{"formula": "NbRe3", "sg": "Cmmm, orthorhombic", "xc": "DFT (r2SCAN)", "calculated E_g [eV]": 0.00}
{"formula": "HfO8Sn3", "sg": "P-42m, tetragonal", "case": "at 6 gigapascals", "xc": "SCAN", "calculated E_g [eV]": 2.63}
{"formula": "AlBNP", "sg": "R3m, rhombohedral", "xc": "PBE0@PBE", "calculated E_g [eV]": 2.13}
{"formula": "ordered Si1.5Ge1.5N4", "sg": "Pm, monoclinic", "case": "-0.5% (001) biaxial strain", "xc": "HSE06@PBE", "calculated E_g [eV]": 4.64}
{"formula": "ordered GaSb0.25As0.5P0.25", "sg": "P-42m, tetragonal", "xc": "HSE06@PBE", "calculated E_g [eV]": 0.82}
{"formula": "ordered MoSe1.75Te0.25", "sg": "Cm, monoclinic", "case": "under uniaxial strain of +2% in the [001] direction, other dimensions fixed", "xc": "rev-vdW-DF2", "calculated E_g [eV]": 0.73}
{"formula": "Bi2Sb2Se3Te3", "sg": "Pm", "case": "-0.5% biaxial strain in the (001) plane", "xc": "hybrid DFT (HSE06)", "calculated E_g [eV]": 0.41}
{"formula": "La5O9Y", "sg": "P3m1, trigonal", "case": "-0.75% (11-20) biaxial strain", "xc": "PBE0@PBE", "calculated E_g [eV]": 6.53}
{"formula": "As5GaIn5N", "sg": "P3m1, trigonal", "xc": "DFT-PBEsol", "calculated E_g [eV]": 0.00}
{"formula": "SnCdSi2O6", "sg": "C2/c", "xc": "DFT (LDA)", "calculated E_g [eV]": 2.89}
{"formula": "GeSi4C4Sn", "sg": "P3m1", "case": "+2% biaxial strain in the (10-10) plane, other dimensions held", "xc": "DFT (r2SCAN)", "calculated E_g [eV]": 0.00}
{"formula": "wurtzite AsGa", "sg": "P6_3mc, hexagonal", "case": "-1.6% strain applied along the [1-100] axis", "xc": "DFT-PBEsol", "calculated E_g [eV]": 0.34, "expt.": "unstrained AsGa (phase not stated): band gap = 1.43 eV (near room temperature)"}
{"formula": "O6Pb2ScTa", "sg": "Pmm2, orthorhombic", "case": "-1% (001) biaxial strain", "xc": "DFT-PBEsol", "calculated E_g [eV]": 2.46}
{"formula": "Ba2NbO6Sc", "sg": "Pmm2, orthorhombic", "xc": "rev-vdW-DF2", "calculated E_g [eV]": 1.25}
{"formula": "tetragonal O2Zr", "case": "+2.4% (001) biaxial strain", "xc": "DFT-PBEsol", "calculated E_g [eV]": 3.52, "expt.": "unstrained O2Zr (tetragonal, P42/nmc): band gap = 5.8 eV"}
{"formula": "Ge2Se2SnTe", "sg": "Imm2, orthorhombic", "case": "under +3% shear between [001] and [100]", "xc": "mBJ", "calculated E_g [eV]": 0.36}
{"formula": "GaN5Sc2Y2", "sg": "R3m, rhombohedral", "xc": "DFT-PBEsol", "calculated E_g [eV]": 0.30}
{"formula": "BaF4Pd", "sg": "I4/mcm, tetragonal", "xc": "RPBE", "calculated E_g [eV]": 1.26}
{"formula": "Cd3Ga2O6", "sg": "R3m, rhombohedral", "xc": "mBJ", "calculated E_g [eV]": 1.05}
{"formula": "CoMnP", "sg": "Pnma, orthorhombic", "xc": "DFT-PBEsol", "calculated E_g [eV]": 0.00}
{"formula": "NbO6RuSr2", "sg": "C2/m, monoclinic", "case": "under uniaxial strain of +2% in the [010] direction, other dimensions fixed", "xc": "DFT-PBEsol", "calculated E_g [eV]": 0.00}
{"formula": "ordered Hf0.75Ti0.25S2", "case": "2D slab, both in-plane lattice constants changed by -1%", "xc": "HSE06+D3(BJ)", "calculated E_g [eV]": 1.33}
{"formula": "BaCo2P2", "sg": "I4/mmm, tetragonal", "xc": "DFT-PBEsol", "calculated E_g [eV]": 0.00}
{"formula": "MoSSe", "case": "2D slab, both in-plane lattice constants changed by -1%", "xc": "DFT (r2SCAN)", "calculated E_g [eV]": 1.70}
{"formula": "ordered GaP0.5As0.5", "sg": "Cm, monoclinic", "xc": "HSE06@PBE", "calculated E_g [eV]": 1.59, "expt.": "GaP0.5As0.5 (alloy, F-43m): band gap = 2.0 eV (300 K)"}
{"formula": "Bi2GeTe4", "sg": "I-4m2, tetragonal", "xc": "hybrid DFT (HSE06)", "remark": "doubtful: the step to a band edge, which was taken from another method's bands, may not hold here", "calculated E_g [eV]": 0.37, "expt.": "Bi2GeTe4 (R-3m): band gap = 0.2 eV"}
{"formula": "CaGaN2Tl", "sg": "Cm, monoclinic", "xc": "DFT-PBE", "calculated E_g [eV]": 0.57}
{"formula": "zinc-blende SiGe", "sg": "F-43m", "case": "+2.25% shear strain between [110] and [001]", "xc": "HSE06@PBE", "calculated E_g [eV]": 0.96, "expt.": "Si0.5Ge0.5 (alloy, amorphous): optical gap = 1.45 eV (film, hydrogenated a-Si,Ge:H, about 50 at.% Ge, glow discharge, Tauc plot)"}
{"formula": "F3InMn", "sg": "R3m, rhombohedral", "xc": "HSEsol", "calculated E_g [eV]": 3.62}
{"formula": "SrScSn2Si2", "sg": "Amm2", "case": "-1.5% biaxial strain in the (001) plane", "xc": "revTPSS", "calculated E_g [eV]": 0.00}
{"formula": "ClHg2N", "sg": "R3m, rhombohedral", "case": "at 2 gigapascals", "xc": "HSEsol", "calculated E_g [eV]": 0.00}
{"formula": "Mo2Ga5", "sg": "P4/mbm", "case": "+1.8% shear strain between [100] and [001]", "xc": "DFT-PBEsol", "calculated E_g [eV]": 0.00}